Compound	Symmetry	System	Theory	Result	experimental value
In4SeS4	Cm, no. 8	-	HSE06 hybrid DFT	theoretical energy band gap 1.19 eV	-
barium magnesium ruthenium oxide (Ba2Mg2RuO2)	I4/mmm, no. 139	-	r²SCAN+rVV10	bulk modulus B0 79 GPa	-
Tc3Co	P63/mmc	(20-21) surface, no spin	r2SCAN meta-GGA	surface energy σ 3.13 J m-2	-
GdPaZr6O16	I-4m2	-	r2SCAN meta-GGA	formation enthalpy -3.76 eV atom⁻¹	-
ruthenium aluminum germanide (Ru4AlGe3)	Pmmm, no. 47	(100) surface	RPBE	adsorption energy of intact H2 (RPBE) -0.29 eV	-
zirconium silicide (ZrSi)	I41/amd, no. 141	slab: large	r2SCAN meta-GGA	meta-GGA (r2SCAN) adsorption energy for *H -0.40 eV; meta-GGA (r2SCAN) adsorption energy for *N -1.26 eV; E_ads(H) − E_ads(N) (r2SCAN) 0.86 eV	-
erbium rhodium boride (Er3RhB4)	Pmmm, no. 47	-	GGA-PBEsol	formation enthalpy -0.66 eV atom⁻¹	-
ZrGe7O16	C2	(112) surface	r2SCAN meta-GGA	surface energy σ 0.89 J m-2	-
barium zirconium nitride (BaZr4N6)	C2/c, no. 15	-	r2SCAN meta-GGA	formation enthalpy -1.75 eV atom⁻¹	-
Sc2GeS4	Ima2, no. 46	-	r2SCAN meta-GGA	ρ 3.23 g/cm3; energy relative to competing phases 88 meV/atom; atomization energy per atom 4.96 eV atom⁻¹	-
magnesium tungsten nitride (MgWN2)	P63/mmc, no. 194	-	r2SCAN meta-GGA	theoretical energy band gap 1.19 eV	-
Rh4Pd2Pt intermetallic	R-3m, no. 166	(0001) surface	r2SCAN meta-GGA	vacuum work function 4.98 eV	-
barium nickel fluoride (Ba2NiF6)	I4/mmm, no. 139	-	r²SCAN+U+rVV10	average volume per atom 14.6 Å^3/atom	-
tantalum oxide (Ta2O5)	C2/m, no. 12	-	HSE06 hybrid DFT	theoretical direct band gap 4.98 eV; theoretical electronic band gap Eg with SOC included 4.79 eV; ρ 5.79 g/cm3; energy relative to competing phases 107 meV/atom	Ta2O5 (Amm2): band gap = 4.0 eV (powder, diffuse reflectance); Ta2O5 (phase not stated): band gap = 4.0 eV (n-type), density = 8.2 g/cm³ (given as specific gravity)
magnesium tantalum oxide (MgTa2O6)	Fddd, no. 70	-	HSE06 hybrid DFT	average volume per atom 12.5 Å^3/atom	MgTa2O6 (P42/mnm): volume = 11.38 Å³/atom (diffraction)
Ba2CaB2N4	R-3m, no. 166	-	HSE06 hybrid DFT	theoretical energy band gap 3.27 eV	-